Simulation summary

crystal  space group  functional  calculated band gap [eV]  expt.
thallium copper tin sulfide (Tl2Cu2SnS4)  Ibam, no. 72  hybrid DFT (HSE06)  1.28  band gap 1.4 eV (powder)